Computed values

ZnInAlS4 in No. 82
functional: OFR2
calculated smallest direct gap: 2.345 eV

B2PAs in No. 26, +2.4% biaxial strain in the (001) plane
functional: PBEsol+D3(BJ)
calculated smallest direct gap: 0.853 eV

KLaS2 in No. 166
functional: hybrid DFT (HSE06)
calculated smallest direct gap: 3.825 eV

zinc-blende BeSe in No. 216
functional: DFT (LDA)
calculated smallest direct gap: 4.416 eV
measured: smallest direct gap 5.5 eV (zincblende, direct gap at zone centre)

TlGeGaF6 in P3, on the lattice of TlSnGaF6
functional: WC
calculated smallest direct gap: 4.426 eV

SbSBr in No. 156, on the lattice of InSBr
functional: Hartree-Fock
calculated smallest direct gap: 6.386 eV
measured: unstrained SbSBr (Pnma): band gap 2.22 eV

CdZnSSe in No. 8
functional: DFT (r2SCAN)
calculated smallest direct gap: 1.471 eV
measured: Cd0.5Zn0.5S0.5Se0.5 (wurtzite, P63mc): band gap 2.45 eV (film, 300 K, optical transmission)

Pb3CdSe2Te2 in No. 160
functional: PBEsol+SOC
calculated smallest direct gap: 0.828 eV

Pb2Sn2HgS5 in No. 8
functional: WC
calculated smallest direct gap: 0.555 eV

ZrSeS in No. 10
functional: HSE06+D3(BJ)
calculated smallest direct gap: 1.398 eV

tetragonal SrMoO4, -0.75% biaxial strain in the (001) plane
functional: DFT (LDA)
calculated smallest direct gap: 3.707 eV

tetragonal AgInS2, +1.5% shear strain between [100] and [001]
functional: optB88-vdW
calculated smallest direct gap: 0.215 eV
measured: unstrained AgInS2 (chalcopyrite, I-42d): band gap 1.9 eV

Mg3BN3 in No. 123, -1.6% biaxial strain in the (001) plane
functional: MN12-SX
calculated smallest direct gap: 1.726 eV

Sr4SSe3 in No. 123
functional: r2SCAN+D3(BJ)
calculated smallest direct gap: 2.649 eV

BaCaS2 in No. 166
functional: DD-PBE0
calculated smallest direct gap: 4.039 eV

GeClBr in No. 62
functional: PBE0-1/3
calculated smallest direct gap: 4.874 eV

Y2In3Ga3N8 in No. 156, on the lattice of Sc2In3Ga3N8
functional: DFT (PBEsol)
calculated smallest direct gap: 0.791 eV

AgAlSe2 in No. 156, -1.5% uniaxial strain along [1-100]
functional: PBE0
calculated smallest direct gap: 2.667 eV
energy relative to the unstrained cell: 1.311 meV/atom
uniaxial stress, positive in tension: -1.337 GPa
measured: unstrained AgAlSe2 (chalcopyrite, I-42d): band gap 2.55 eV

herzenbergite (SnS), +3% biaxial strain in the (001) plane
functional: QSGW
calculated smallest direct gap: 1.966 eV
measured: unstrained SnS (orthorhombic, Pnma): smallest direct gap 1.3 eV (approximate)

Mg3Te2S in No. 9, at 1.5 GPa
functional: HISS
calculated smallest direct gap: 3.685 eV

CdZnSc4O8 in No. 216
functional: hybrid DFT (HSE06)
calculated smallest direct gap: 4.795 eV

In3AlSb2As2 in No. 5, at 2 GPa
functional: DD-r2SCANH+SOC
calculated smallest direct gap: 0.938 eV

SrLa2S2F4 in No. 139
functional: DFT (r2SCAN)
calculated smallest direct gap: 2.231 eV

MgCd3SeSTe2 in Pm
functional: DFT (PBEsol)
calculated smallest direct gap: 0.702 eV

Cd4MgZnSe5Te in No. 8
functional: r2SCAN+D3(BJ)
calculated smallest direct gap: 1.273 eV

NaLi2YP2 in No. 164
functional: DFT (PBEsol)
calculated smallest direct gap: 1.285 eV

Ag2TiS3 in No. 36
functional: DFT (r2SCAN)
calculated smallest direct gap: 0.991 eV

Y3GaO6 in Cmc21, at 8 GPa
functional: hybrid DFT (HSE06)
calculated smallest direct gap: 5.813 eV
measured: Y3GaO6 (Cmc21) at ambient pressure: band gap 5.49 eV (powder, UV-visible absorption)

K3AlGa2O6 in No. 12
functional: CAM-B3LYP
calculated smallest direct gap: 8.801 eV

PdPtSn2S8 in No. 2, +2.4% biaxial strain in the (100) plane
functional: r2SCAN0
calculated smallest direct gap: 2.299 eV

Cs2AuAlH6 in No. 8
functional: hybrid DFT (HSE06)
calculated smallest direct gap: 5.030 eV
hole mass (harmonic mean over directions): 1.519 m_e
shear modulus (Hill average): 3.35 GPa
Young's modulus (Hill average): 8.73 GPa
Poisson's ratio (Hill average): 0.302
longitudinal speed of sound in a polycrystal: 1.783 km/s

AgBC4P2N2 in No. 35
functional: DFT (PBEsol)
calculated smallest direct gap: 3.162 eV